First-principles data

We ran DFT-PBEsol on TaMo6 (Fmmm, no. 69) (remark: doubtful) and found that its relative energy E_rel (reference: I4/mmm structure) is 32.10 meV atom⁻¹. We ran EAM (force field) on TaPtNi2 (P4/mmm, no. 123) and found that its cell volume per atom is 13.1 Å³/atom. When ordered GaSe0.625S0.375 (P3m1, no. 156) is calculated with r2SCAN+D4, the calculated bandgap is 1.55 eV. When ordered InSe0.5S0.5 (R3m, no. 160) is calculated with DFT (LDA), the formation energy per atom is -0.54 eV/atom. When MgHgZn3Se5 (Imm2, no. 44) is calculated with DFT-r2SCAN, the me* is 0.12 m₀. We ran EAM (force field) on Fe2NiPt (P4/mmm, no. 123) (remark: without LO-TO splitting) and found that its highest Γ-point phonon frequency is 275 cm^-1. When dinickel silicide (Fm-3m, no. 225) is calculated with optB86b-vdW, the cell volume per atom is 12.3 Å³/atom. Measurements on Ni2Si (P63/mmc) find a volume of 10.22 Å³/atom (diffraction). When molybdenum mononitride (P63/mmc, no. 194) (+2.4% uniaxial deformation along [1-100]) is calculated with DFT-r2SCAN, the unit-cell parameter a is 2.893 angstrom, the lattice constant c is 11.33 angstrom, the calculated density is 9.025 g/cc, the average nearest-neighbor distance is 2.157 angstrom, the minimum distance from Mo to its nearest neighbors is 2.138 angstrom and the distance from Mo to its farthest first-shell neighbor is 2.223 angstrom. In experiments on unstrained MoN (hexagonal), the density is 9.18 g/cm³ (theoretical density). We ran r2SCAN+rVV10 on tungsten(IV) selenide (P-6m2, no. 187) (under 1.5 GPa pressure) and found that its cell volume per atom is 20.7 Å³/atom. As measured, WSe2 (P63/mmc) at ambient pressure has a volume of 20.26 Å³/atom (diffraction). When PdAuAgSn2 (P3m1, no. 156) is calculated with optB88-vdW, the density of electronic states g(E) within roughly 0.2 eV on either side of the Fermi level is 0.348 states/eV per atom. We ran DFT-HSE06 on Sc4RuIr (I422, no. 97) (under 4 GPa pressure) and found that its density of electronic states g(E) within roughly 0.2 eV on either side of the Fermi level is 0.648 states/eV per atom, its Voigt–Reuss–Hill shear modulus is 33.25 GPa, its aggregate Young's modulus Y (VRH) is 91.47 GPa, its c11 is 190.2 GPa, its c12 is 116.8 GPa and its c13 is 61.86 GPa. We ran r2SCAN+D3(BJ) on LaCdGa (P63/mmc, no. 194) and found that its formation energy per atom is -0.57 eV/atom.